Computed values

RPBE run on CuTiS2 (P-3m1) finished: formation energy from the elements = -0.81 eV/atom
GGA-PBEsol run on TiAgGa2 (I-4m2) finished: formation energy from the elements = -0.21 eV/atom
GGA-PBEsol run on Ba2CaN2 (I4/mmm) finished: lowest zone-centre optic mode frequency (negative when imaginary) = -105.5 cm⁻¹
GGA-PBEsol run on Y2ScGaN4 (R-3m) finished: formation energy from the elements = -1.44 eV/atom
r²SCAN run on Ca2ZnAs2 (I4/mmm) finished: volume per atom = 28.2 Å3/atom
GGA-PBEsol run on AuPd2In (P-3m1), same cell size and shape as AuAg2In finished: density of electronic states g(E) within roughly 0.2 eV on either side of the Fermi level = 0.519 states/eV per atom, average band velocity magnitude at EF = 5.704 10⁵ m/s, G_Hill = 23.31 GPa, Hill Young's modulus EH = 64.03 GPa, C11 = 111.1 GPa, C12 = 73.43 GPa
HSE run on KH (Fm-3m) finished: calculated direct band gap = 4.253 eV
PBE+D3 run on GaAl3As4 (I-42m) finished: direction-averaged hole mass mh (harmonic mean) = 0.195 m0
DFT-LDA run on Ba2RuTaO6 (Fm-3m) finished: formation energy from the elements = -2.99 eV/atom
r²SCAN run on ScAlN2 (P4/nmm), (001) in-plane biaxial strain of +2.4% finished: ΔE vs. the undeformed cell = 13.35 meV per atom, mean in-plane stress σ∥ (positive = tensile) = 8.656 GPa
r²SCAN run on Mo2CAl (P-6m2) finished: intrinsic resistivity at 300 K = 28.9 μΩ-cm
GGA-PBEsol run on rhombohedral germanium selenide (R3m) (remark: without LO-TO splitting) finished: highest-frequency Γ mode without LO–TO splitting = 123 cm⁻¹ [measured: GeSe (gamma, hexagonal layered, P63mc): highest zone-centre phonon = 269 cm⁻¹ (Raman spectroscopy)]
PBE0@PBE run on SrAs2O6 (P-31m), on the lattice of SrSb2O6 finished: calculated direct band gap = 3.990 eV
GGA-PBEsol run on ScCuS2 (P3m1), [0001] axis strained uniaxially by -0.8% finished: lattice parameter along the a axis = 3.710 Å, lattice constant c = 5.870 Å, ρ_calc = 4.096 g/cm³, nearest-neighbor distance averaged over all atoms = 2.320 Å, minimum distance from S to its nearest neighbors = 2.240 Å, maximum distance from S to its first-shell neighbors = 2.525 Å [measured: unstrained ScCuS2 (trigonal, P3m1): a = 3.729, c = 6.099 Å]
GGA-PBEsol run on antiperovskite Ca3PbO (remark: doubtful) finished: mode-averaged Grüneisen parameter at T = 300 K = 1.541
DFT-LDA run on cubic barium chloride finished: Poisson's ratio (Voigt–Reuss–Hill average) = 0.341, speed of sound (longitudinal, polycrystalline) = 3.891 km s⁻¹, aggregate shear-wave velocity VS = 1.914 km s⁻¹, Debye temperature from elastic constants = 205.1 K
PBE+D3 run on α-gallium oxide finished: direction-averaged hole mass mh (harmonic mean) = 1.375 m0
PBE+D4 run on α-lithium aluminate, at 3 GPa finished: calculated energy gap = 6.62 eV
GLLB-SC run on CaCN2 (R-3m), +0.8% biaxial strain in the (0001) plane finished: direction-averaged hole mass mh (harmonic mean) = 1.480 m0
GGA-PBEsol run on rock-salt lanthanum phosphide (Fm-3m) finished: Poisson's ratio (Voigt–Reuss–Hill average) = 0.254, speed of sound (longitudinal, polycrystalline) = 5.115 km s⁻¹, aggregate shear-wave velocity VS = 2.936 km s⁻¹, Debye temperature from elastic constants = 324.9 K
GGA-PBE run on MgGeO2 (R-3m), same cell size and shape as MgGeN2 finished: direction-averaged hole mass mh (harmonic mean) = 0.505 m0
GGA-PBE run on fcc Ir (Fm-3m) finished: C11 = 545.3 GPa, C12 = 236.5 GPa, C44 = 253.2 GPa, Poisson's ratio (Voigt–Reuss–Hill average) = 0.246, speed of sound (longitudinal, polycrystalline) = 5.300 km s⁻¹, aggregate shear-wave velocity VS = 3.076 km s⁻¹ [measured: C11 = 580 GPa (single crystal, 300 K), C12 = 242 GPa (single crystal, 300 K), C44 = 262 GPa (fcc), Poisson's ratio = 0.26, longitudinal speed of sound = 5.416 km/s (cubic, 0 K), transverse speed of sound = 3050 m/s (fcc)]
WC run on CsO3Cl (R3m), same cell size and shape as RbO3Cl finished: calculated direct band gap = 4.444 eV
PET-MAD-S 1.6 (machine-learned potential) run on SiC (P63/mmc) finished: volume per atom = 8.3 Å3/atom [measured: SiC (27-layer polytype, R3m): volume = 10.34 Å³/atom (diffraction)]
rSCAN run on Ga2AlP2As (Cm) finished: direction-averaged hole mass mh (harmonic mean) = 0.259 m0
GGA-PBEsol run on L11 PtCu, (0001) in-plane biaxial strain of +3% finished: intrinsic resistivity at 300 K = 4.0 μΩ-cm
GGA-PBEsol run on lead metaniobate (P-31m) finished: formation energy from the elements = -2.47 eV/atom
HSE06@PBE run on GaAlN2 (R-3m) finished: calculated energy gap = 3.60 eV
HSE06@PBE run on BeCdSSe (P3m1) finished: calculated direct band gap = 1.966 eV
PET-OMAD-S (machine-learned potential) run on φ-AgIn2 (I4/mcm), at 4 GPa finished: volume per atom = 20.6 Å3/atom [measured: AgIn2 (I4/mcm) at ambient pressure: volume = 22.17 Å³/atom (diffraction)]
GFN1-xTB (tight binding) run on InGaN2 (R3m), +3% uniaxial strain along [0001] finished: ΔE vs. the undeformed cell = 4.939 meV per atom, uniaxial stress (tension positive) = 3.595 GPa
DFT-LDA run on CrPb2 (P6_222) finished: net magnetization = 1.33 μB/atom